YCo$_2$NiGa$_4$ (R-3m) (under uniaxial strain of -0.5% in the [0001] direction) was studied in MACE-MPA-0 (machine-learned potential), where its volume per atom equals 15.2 Å³ per atom.
VMo$_3$ (Fm-3m) (under 2.5 GPa pressure) was studied in DFT (LDA), where its volume per atom equals 14.3 Å³ per atom.
CoRuP$_2$ (P2$_1$/m) was studied in DFT-PBEsol, where its volume per atom equals 12.4 Å³ per atom.
Sr$_2$PtAuIn$_{12}$ (I4/mmm) was studied in DFT-r2SCAN, where its volume per atom equals 26.4 Å³ per atom.
LiAlSnPbO$_6$ (R3) was studied in DFT-HSE06, where its volume per atom equals 11.1 Å³ per atom.
2H-WS2 (P63/mmc) was studied in GFN1-xTB (tight binding) (remark: doubtful: it relaxed to a cell whose proportions differ from the given one's by over 8%), where its volume per atom equals 17.1 Å³ per atom. In the lab, it shows a volume of 17.68 Å³/atom (diffraction).
Within HISS, Lu$_2$ZnNi$_2$ (Immm) is found to have a volume per atom of 17.5 Å³ per atom.
SrSnF6 (R-3m) was studied in DFT-PBEsol, where its volume per atom equals 13.8 Å³ per atom.
NaCl-type CdS ((111) biaxial strain, ε = +2.4%) was studied in DFT-HSE06, where its volume per atom equals 20.9 Å³ per atom. As measured, unstrained CdS (F-43m) has a volume of 24.81 Å³/atom (diffraction).
Within DFT-r2SCAN, InCrFBrCl (Pmm2) (NSP calculation) is found to have a volume per atom of 20.4 Å³ per atom.
Within DFT-HSE06, Fe10CoPt (P-1) is found to have a volume per atom of 12.5 Å³ per atom.
Within SG4, La4Ir3Zn (Pmm2) (+3% uniaxial strain along [100]) is found to have a volume per atom of 23.9 Å³ per atom.
Zn$_2$SnMg$_2$Se$_5$ (I4mm) was studied in DFT-r2SCAN, where its volume per atom equals 21.4 Å³ per atom.
RuCo4Al5 (Cmmm) (-0.8% biaxial strain in the (001) plane) was studied in DFT-r2SCAN, where its volume per atom equals 11.6 Å³ per atom.
Fe$_3$Cu (Cmcm) was studied in EAM (force field), where its volume per atom equals 12.0 Å³ per atom.
Within DFT-PBEsol, Ge$_6$S$_3$Se$_2$Te (Cm) is found to have a volume per atom of 21.5 Å³ per atom.